DFT results

When HfN (Fm-3m) is measured, the volume is 11.53 Å³/atom (diffraction). Calculations on δ-hafnium(III) nitride with PET-OMAD-S (machine-learned potential) yield a mean atomic volume of 11 Å3/atom. Calculations on ordered PbTe0.75S0.25 in Pm-3m, No. 221 with DFT-PBE yield a mean atomic volume of 34 Å3/atom. As measured, SnO2 (P42/mnm) has a volume of 11.91 Å³/atom (diffraction). With SevenNet-l3i5+D3(BJ) (machine-learned potential), we obtain for rutile tin(IV) oxide in P42/mnm, No. 136 a mean atomic volume of 12 Å3/atom. Calculations on MoTi in Pm-3m, No. 221 with PET-OMat-S (machine-learned potential) yield a mean atomic volume of 16 Å3/atom. Calculations on C4HfTa3 in P4/mmm, No. 123 with DFT-PBE yield a mean atomic volume of 12 Å3/atom. Experiment gives NbSi2 (P6222) a volume of 14.60 Å³/atom (diffraction). With DFT-r2SCAN, we obtain for C54 niobium disilicide in Fddd, No. 70 a mean atomic volume of 15 Å3/atom. With EAM (force field), we obtain for γ-titanium monoaluminide in P4/mmm, No. 123 (under 4 GPa) a mean atomic volume of 16 Å3/atom. In experiments on Ta2C (P-3m1) at ambient pressure, the volume is 13.77 Å³/atom (293 K, diffraction). With rev-vdW-DF2, we obtain for α-ditantalum carbide in P-3m1, No. 164 (under 3 GPa) a mean atomic volume of 14 Å3/atom. Calculations on ordered Ge0.25Si0.75 in P3m1, No. 156 with PET-OMAD-S (machine-learned potential) yield a mean atomic volume of 21 Å3/atom. In the lab, BaGa2H2 (P-3m1) shows a volume of 17.40 Å³/atom (diffraction). With MACE-MPA-0 (machine-learned potential), we obtain for BaGa2H2 in P-3m1, No. 164 a mean atomic volume of 18 Å3/atom. Experimentally, OsZr (Pm-3m) has a volume of 17.37 Å³/atom (diffraction). Calculations on CsCl-type OsZr with DFT-PBE yield a mean atomic volume of 18 Å3/atom. With DFT (LDA), we obtain for half-Heusler GeNiTi in F-43m, No. 216 a mean atomic volume of 14 Å3/atom. Experimentally, LiAlO2 (P41212) has a volume of 10.52 Å³/atom (diffraction). With rigid-ion Morse (force field), we obtain for alpha-lithium aluminium oxide a mean atomic volume of 8 Å3/atom. With optB88-vdW, we obtain for ordered Mg0.5Zn0.5O in P-6m2, No. 187 a mean atomic volume of 12 Å3/atom. Experiment gives Ga3Rh (Cmc21) a volume of 15.56 Å³/atom (diffraction). With DFT-PBE, we obtain for Ga3Rh in Pm-3m, No. 221 a mean atomic volume of 16 Å3/atom. Experimentally, Pt (Fm-3m) has a volume of 15.08 Å³/atom (diffraction). Calculations on face-centered cubic platinum with PW91 yield a mean atomic volume of 16 Å3/atom. Calculations on B32 CdLi with PET-OMAD-S (machine-learned potential) yield a mean atomic volume of 18 Å3/atom. Calculations on MgCd2S3 in I-4m2 with PET-OMat-S (machine-learned potential) yield a mean atomic volume of 25 Å3/atom. In the lab, unstrained Mg2Si (Fm-3m) shows a volume of 21.34 Å³/atom (diffraction). With DFT-r2SCAN, we obtain for Mg2Si in Fm-3m (-0.75% biaxial strain in the (001) plane) a mean atomic volume of 21 Å3/atom. With DFT-PBEsol, we obtain for MgS3Zn2 in P3m1, No. 156 a mean atomic volume of 20 Å3/atom. Experiment gives unstrained Ta (Im-3m) a volume of 18.01 Å³/atom (diffraction). Calculations on elemental tantalum (Ta) in Im-3m, No. 229 ((001) in-plane biaxial strain of +3%) with DFT-r2SCAN yield a mean atomic volume of 18 Å3/atom. As measured, CaGaGeH (P3m1) has a volume of 17.90 Å³/atom (diffraction). With DFT-PBE, we obtain for CaGaGeH in P3m1 a mean atomic volume of 18 Å3/atom. As measured, unstrained GeTe (Fm-3m) has a volume of 27.27 Å³/atom (diffraction). Calculations on alpha-germanium(II) telluride in R3m, No. 160 ((11-20) in-plane biaxial strain of +1%) with DFT (LDA) yield a mean atomic volume of 27 Å3/atom. With GFN1-xTB (tight binding), we obtain for B3 aluminum monophosphide ((001) in-plane biaxial strain of +2%) a mean atomic volume of 22 Å3/atom. In experiments on CsCl (Fm-3m), the volume is 43.24 Å³/atom (diffraction). With DFT-PBEsol, we obtain for rocksalt caesium chloride in Fm-3m, No. 225 a mean atomic volume of 41 Å3/atom. When CaGaSiH (P3m1) is measured, the volume is 17.26 Å³/atom (diffraction). Calculations on CaGaSiH in P3m1 with PET-OMAD-S (machine-learned potential) yield a mean atomic volume of 16 Å3/atom. With DFT-PBEsol, we obtain for CaF3Ni in Pm-3m, No. 221 a mean atomic volume of 13 Å3/atom. Calculations on CaGa in Cmcm with DFT-PBEsol yield a mean atomic volume of 25 Å3/atom. Calculations on beryllium telluride (BeTe) in F-43m, No. 216 (under 6 GPa) with LAK yield a mean atomic volume of 21 Å3/atom. When ScP (Fm-3m) is measured, the volume is 18.74 Å³/atom (diffraction). Calculations on rock-salt ScP in Fm-3m with DFT-r2SCAN yield a mean atomic volume of 19 Å3/atom. As measured, AlGeLiO4 (R-3) has a volume of 11.98 Å³/atom (diffraction). Calculations on AlGeLiO4 in I-4, No. 82 with WC yield a mean atomic volume of 12 Å3/atom. When Si (Fd-3m) at ambient pressure is measured, the volume is 20.02 Å³/atom (298 K, diffraction). With spline MEAM (force field), we obtain for diamond cubic elemental silicon in Fd-3m, No. 227 (under 4 GPa) a mean atomic volume of 19 Å3/atom.